DFT results

- hexagonal YPdAl (P-62m), -3% biaxial strain in the (11-20) plane: PBE ε_⊥ (normal to the (11-20) plane) 3.613 %
- Mo4S2SeTe5 (P3m1, trigonal), +1% uniaxial strain parallel to [11-20]: rev-vdW-DF2 (remark: doubtful) cell length c 26.93 angstrom
- LaYAl2O6 (lanthanum yttrium aluminum oxide) (P4/mmm, tetragonal), at 7.5 GPa: PBE a 3.726 angstrom, cell length c 7.448 angstrom, ρ 6.066 g/cm^3, average distance from each atom to its closest neighbor 2.006 angstrom, smallest first-neighbour distance of lanthanum 2.635 angstrom, largest La–ligand distance in the first coordination shell 2.674 angstrom
- TiNb2N3 (titanium niobium nitride) (C2/m, monoclinic): PBEsol lowest optical phonon frequency at Γ (imaginary shown as negative) 57.26 cm-1
- NaFeF3 (Cmcm), no spin: PBEsol volume per atom 10.5 Å^3/atom; vs experiment: NaFeF3 (Cmcm): volume 11.95 Å³/atom (300 K, diffraction)
- Ti-Cr-Pt compound Ti2CrPt (Fm-3m, cubic): r2SCAN formation energy -0.52 eV atom⁻¹
- La8Co4O17 (C2): PBE+U max. atomic spin moment m_s 2.560 μ_B
- Bi2Te2S (R-3m, rhombohedral), -0.8% biaxial strain parallel to (0001): r2SCAN calculated band-gap energy 0.41 eV; vs experiment: unstrained Bi2Te2S (R-3m): band gap 0.22 eV (polycrystal, from the Seebeck coefficient against temperature)